Computed values

With DFT (PBE), we obtain for a sheet of W2VS5Se a DOS within ~0.2 eV of E$_{F}$ of 0.356 states/eV per atom, a spin polarization around the Fermi energy of 4.41 % and a highest spin magnetic moment among all atomic sites of 0.427 Bohr magnetons.

With SCAN, we obtain for MgSnGe$_{2}$Sb$_{4}$ in Cm a DOS within ~0.2 eV of E$_{F}$ of 0.361 states/eV per atom.

Calculations on hexagonal titanium diboride with PW91 yield a DOS within ~0.2 eV of E$_{F}$ of 0.131 states/eV per atom.

In experiments on Mn2P (P-62m), the ordered moment is 0.84 μB (for Mn, the largest, on two thirds of the pyramidal Mn, by neutron diffraction, on a polycrystal). With optB86b-vdW, we obtain for Mn$_{2}$P (dimanganese phosphide) in P-62m a DOS within ~0.2 eV of E$_{F}$ of 0.914 states/eV per atom, a spin polarization around the Fermi energy of 47.56 % and a highest spin magnetic moment among all atomic sites of 2.628 Bohr magnetons.

Calculations on Sr$_{2}$TiNbO$_{6}$ in P4/mmm (+0.5% equibiaxial strain in (001)) with DFT (PBEsol) yield a DOS within ~0.2 eV of E$_{F}$ of 0.192 states/eV per atom, a strain energy E$_{s}$ of 0.652 meV atom⁻¹ and an average in-plane stress (σ$_{xx}$ + σ$_{yy}$)/2 (tensile > 0) of 2.015 GPa.

Calculations on CaY in Pm-3m (-3% uniaxial strain parallel to [110]) with vdW-DF-cx yield a DOS within ~0.2 eV of E$_{F}$ of 1.599 states/eV per atom, an average Fermi velocity of 2.410 10⁵ m/s, a strain energy E$_{s}$ of 3.145 meV atom⁻¹ and a uniaxial stress (tension positive) of -0.972 GPa.

With DFT (PBE), we obtain for CrFeTe$_{2}$ in P-3m1 a DOS within ~0.2 eV of E$_{F}$ of 0.454 states/eV per atom, an average Fermi velocity of 3.966 10⁵ m/s, a spin polarization around the Fermi energy of 74.07 % and a highest spin magnetic moment among all atomic sites of 2.996 Bohr magnetons.

With DFT (PBEsol), we obtain for RuPtCuAl$_{3}$ in Pmmm a DOS within ~0.2 eV of E$_{F}$ of 0.361 states/eV per atom.